GFN1-xTB (tight binding) predicts that Sn₂PbSi₅ [Pm] ((001) plane strained biaxially by +3.6%) has a strain energy E_s of 23.49 meV per atom and an average in-plane stress (σ_xx + σ_yy)/2 (tensile > 0) of 3.852 GPa. PET-MAD-S 1.6 (machine-learned potential) predicts that TiNbCN [P6̄m2] has a lowest zone-center optical phonon frequency (negative if imaginary) of 214.5 cm⁻¹. LDA+SOC predicts that a freestanding sheet of Ge₂SeTe has a CBM depth below vacuum of 3.87 eV. BLYP predicts that TiWAl₂ [P4/mmm] has an enthalpy of formation of -0.17 eV atom⁻¹. PET-OMat-S (machine-learned potential) gives TaZr₂N₃ [I4/mmm] an enthalpy of formation of -1.51 eV atom⁻¹. PBEsol gives Cu₆SnMoS₈ [Pm] ((001) plane strained biaxially by +1%) an average volume per atom of 18.5 A^3/atom. PBEsol predicts that YSc₂Ga₃N₆ [Cm] has a crystal density of 5.894 g/cm^3, a mean NN distance of 2.108 angstrom, a lattice parameter a of 16.14 angstrom, a unit-cell edge length b of 3.110 angstrom, a c of 5.536 angstrom and a ∠(a, c) of the conventional cell of 106.9 deg. PBE gives cubic perovskite BaNbO3 [Pm-3m] an average volume per atom of 14.2 A^3/atom. As measured, BaNbO3 (Pm-3m) has a volume of 13.18 Å³/atom (diffraction). r2SCAN gives NbV₃S₈ [C2/m] a theoretical energy gap of 0.00 eV. PBE gives LuMn₄As₂ [P4₂/mnm] a lattice parameter a of 7.241 angstrom and a c of 3.820 angstrom. LDA gives a freestanding sheet of CoNiBr₄ (biaxial in-plane strain ε = +0.75%) a net magnetization of 0.79 μ_B/atom. PET-OMat-S (machine-learned potential) predicts that Sr₂MgWO₆ [I4/m] (ε = +1.6% along [001], all other strain components zero) has a strain energy E_s of 2.191 meV per atom and an applied uniaxial stress (σ > 0 for tension) of 3.328 GPa. MACE-MPA-0 (machine-learned potential) predicts that TiNiGeSi [Pm] has a lowest zone-center optical phonon frequency (negative if imaginary) of 71.67 cm⁻¹. GFN1-xTB (tight binding) gives 6H-SiC (initial space group P63mc) an elastic constant C33 of 450.3 GPa, an elastic constant C44 of 116.3 GPa, a total energy per atom referenced to the wurtzite (B4) structure of -26.67 meV per atom, a ν_H of 0.228, an empirically estimated Vickers hardness of 20.49 GPa and an isotropic aggregate V_P of 11.43 km/s. In the lab, it shows a C33 of 565 GPa (6H, single crystal), a C44 of 168 GPa (6H, single crystal, 298 K, mixed polytype specimen, predominantly 6H), a Poisson's ratio of 0.16 (α (mainly 6H), ceramic, pressureless sintered with B, residual graphite, density 3.163 g/cm3, ultrasonic wave speeds), a Knoop hardness of 2480 kgf/mm² (6H) and a longitudinal speed of sound of 13300 m/s (6H, 300 K, ultrasonic resonance). PBEsol predicts that LiCuCl2 [P4/mmm] has an average volume per atom of 15.9 A^3/atom. PBEsol gives Pt3Pd5 [Cmm2] (-1% biaxial strain in the (001) plane) an electronic DOS in a window of about ±0.2 eV centered on the Fermi energy of 1.905 states/eV per atom, a strain energy E_s of 2.487 meV per atom and an average in-plane stress (σ_xx + σ_yy)/2 (tensile > 0) of -2.878 GPa. HSE06@PBE predicts that α-Na₂MoO₄ ((001) plane strained biaxially by +1%) has a theoretical energy gap of 6.31 eV. Measurements on unstrained Na2MoO4 (Fd-3m) find an optical gap of 4.57 eV (absorption edge from [F(R)hv]^2 plot, UV-Vis diffuse reflectance). PBEsol gives CuRhAl₂ [P4/mmm] (P = 12 GPa) a lattice parameter a of 2.906 angstrom, a c of 5.808 angstrom, a crystal density of 7.465 g/cm^3, a mean NN distance of 2.510 angstrom and a mean distance d_avg of the 8 nearest atoms from the Cu site of 2.505 angstrom. LDA predicts that 8H-ZnS [P63mc] (-3% biaxial strain in the (0001) plane) has an average volume per atom of 18.2 A^3/atom. Experiment gives unstrained ZnS (8-layer polytype, P63mc) a volume of 19.71 Å³/atom (diffraction). r2SCAN predicts that Sn₃Ge₄Te₇ [C2/m] (+3% biaxial (010) strain at constant perpendicular cell length) (remark: doubtful) has a strain energy E_s of 14.90 meV per atom. PET-OMat-S (machine-learned potential) gives In₂GaSbAs₂ [Imm2] a K_0 of 47 GPa. PET-OMat-S (machine-learned potential) predicts that Sr₂MnVO₆ [P4/mmm] (remark: without LO-TO splitting) has a highest-frequency Γ mode without LO–TO splitting of 617 cm⁻¹. vdW-DF-cx gives Li₄CaZnSn₂ [R3̄m] an enthalpy of formation of -0.38 eV atom⁻¹. PBEsol predicts that a sheet of HgZnBr4 (on the lattice of CdZnBr4) has a mean NN distance of 2.636 angstrom, a height difference Δz between the highest and lowest atoms of 3.151 angstrom and a mean distance d_avg of the 6 nearest atoms from the Hg site of 2.786 angstrom.